Calculated properties

trigonal Hg3SSeTe (P3m1), (0001) biaxial strain, ε = +1.6% | revPBE | theoretical bandgap 0.00 eV
Cd$_3$ZnTe$_2$Se$_2$ (Cmm2), +1% biaxial strain in the (010) plane, other dimensions held | GGA-PBE | electron effective mass m* 0.05 m_0
MnCo (P4/mmm), -2% biaxial strain in the (110) plane | MEAM (force field) | average volume per atom 11.3 Å3/atom
Ag$_5$CuGe$_2$ (Pmm2) | MACE-MPA-0 (machine-learned potential) (remark: without LO-TO splitting) | ω$_{max}$(Γ) 157 cm-1
LiInSe$_2$ (P$\bar{4}$m2) | optB88-vdW | direction-averaged hole mass m$_h$ (harmonic mean) 0.388 m_0 | G$_H$ 14.67 GPa | Hill-averaged Young's modulus 38.61 GPa | elastic tensor component C$_{11}$ 67.59 GPa | elastic tensor component C$_{12}$ 16.04 GPa
Sn$_2$GePb (P3m1) | GGA-PBEsol | average volume per atom 32.9 Å3/atom
ZrMoS$_4$ (P$\bar{6}$m2), -0.75% uniaxial strain along [11-20] | PBE+D3(BJ) | average volume per atom 19.2 Å3/atom
CuIn$_5$O$_8$ (F$\bar{4}$3m), +1.5% uniaxial strain along [001], other dimensions held | r2SCAN meta-GGA | density of states within about 0.4 eV of the Fermi energy 0.208 states/eV per atom | E$_{strain}$ 1.503 meV atom⁻¹ | axial stress under uniaxial loading (tensile positive) 2.819 GPa
Ba$_3$HfZr$_2$O$_9$ (Cmmm), +3% biaxial strain in the (001) plane | GGA-PBEsol | cell parameter a 6.087 angstrom | b 18.26 angstrom | c-axis length 4.121 angstrom | density 6.649 g cm⁻³ | average nearest-neighbor distance 2.275 angstrom | smallest first-neighbour distance of oxygen 2.060 angstrom
Ag$_3$Br$_2$I (I4/mmm) | HSE06@PBE | theoretical minimum vertical band gap 3.671 eV
SnGeO$_2$ (Cm) | PBE0@PBE | theoretical bandgap 3.13 eV
Zn$_3$O$_2$Se (Imm2) | MACE-MPA-0 (machine-learned potential) | E$_f$ -1.18 eV/atom
In2GaP3 (Imm2), -0.75% uniaxial strain along [100] | DFT-LDA | direction-averaged hole mass m$_h$ (harmonic mean) 0.148 m_0 | E$_{strain}$ 0.445 meV atom⁻¹ | axial stress under uniaxial loading (tensile positive) -0.793 GPa
GeSb$_2$Te$_4$ (R3m), +1.5% biaxial strain in the (0001) plane | rev-vdW-DF2 | E$_{strain}$ 2.721 meV atom⁻¹ | avg. in-plane stress (+ = tension) 0.965 GPa
Pb3CdSe4 (C2/m), +1.5% biaxial strain in the (100) plane | GFN1-xTB (tight binding) | E$_{strain}$ 2.671 meV atom⁻¹ | avg. in-plane stress (+ = tension) 1.111 GPa
LiHgP (F$\bar{4}$3m), +1% biaxial strain in the (111) plane | PET-MAD-S 1.6+D3(BJ) (machine-learned potential) | lowest zone-centre optic mode frequency (negative when imaginary) 143.9 cm-1
InGe (Pm$\bar{3}$m) | PBEsol+SOC | theoretical bandgap 0.00 eV
double perovskite Cs$_2$AgInBr$_6$ (Fm$\bar{3}$m) | GGA-PBE | ν$_H$ 0.415
CuF$_2$, 2D slab | GGA-PBEsol | theoretical bandgap 0.70 eV
Ca$_2$TiSnO$_6$ (P4/mmm) | PBE0 | theoretical bandgap 4.09 eV
zinc-blende InP (F$\bar{4}$3m), +3.6% shear strain between [110] and [001] | r2SCAN meta-GGA | theoretical minimum vertical band gap 0.891 eV; vs lab value: unstrained InP (F-43m): band gap = 1.35 eV (300 K)
ScGa$_2$AlO$_6$ (R3) | MACE-MPA-0 (machine-learned potential) | G$_H$ 86.70 GPa | Hill-averaged Young's modulus 225.5 GPa | elastic tensor component C$_{11}$ 343.0 GPa | elastic tensor component C$_{12}$ 156.1 GPa | elastic tensor component C$_{13}$ 107.8 GPa | elastic tensor component C$_{33}$ 282.2 GPa
W$_4$Se$_7$Te (P3m1), -1.2% biaxial strain in the (0001) plane | PBE+D3(BJ) | lowest zone-centre optic mode frequency (negative when imaginary) 18.27 cm-1
Sn$_2$HfTiO$_6$ (Amm2), +1.2% uniaxial strain along [001] | GGA-PBEsol | direction-averaged hole mass m$_h$ (harmonic mean) 0.488 m_0 | E$_{strain}$ 0.551 meV atom⁻¹ | axial stress under uniaxial loading (tensile positive) 1.365 GPa
rock-salt PbS | GW (G0W0@PBE) | theoretical minimum vertical band gap 0.820 eV; vs lab value: smallest direct gap = 0.41 eV (rocksalt, 300 K)
Al$_2$AsSb (P4/mmm), at 2 GPa | r2SCAN meta-GGA (remark: without LO-TO splitting) | ω$_{max}$(Γ) 292 cm-1
Ni$_2$Cu$_3$Al$_3$ (C2/m) | DFT-LDA | average volume per atom 11.8 Å3/atom
CuGaW$_2$O$_8$ (C2/c) | GGA-PBEsol | density 8.152 g cm⁻³ | average nearest-neighbor distance 1.885 angstrom | cell parameter a 9.190 angstrom | b 11.34 angstrom | c-axis length 4.918 angstrom | β (conventional cell) 90.69 °
Tb5NiPb3 (P63/mcm) | GGA-PBE | cell parameter a 9.216 angstrom | c-axis length 6.721 angstrom
ferroelectric LiNbO3 (R3c), -3% biaxial strain in the (0001) plane | GGA-PBE | theoretical bandgap 3.53 eV; vs lab value: unstrained LiNbO3 (R3c): optical gap = 3.78 eV (single crystal, indirect, non-reduced crystal, optical absorption)
BaSrTi2O6 (Fm-3m) | HSE06 hybrid DFT | theoretical bandgap 3.19 eV; vs lab value: Ba0.5Sr0.5TiO3 (alloy, Pm-3m): optical gap = 3.96 eV (film)
cubic CaTiO$_3$ (Pm$\bar{3}$m) | GGA-PBEsol | average volume per atom 11.3 Å3/atom; vs lab value: CaTiO3 (Pnma): volume = 11.18 Å³/atom (298 K, diffraction)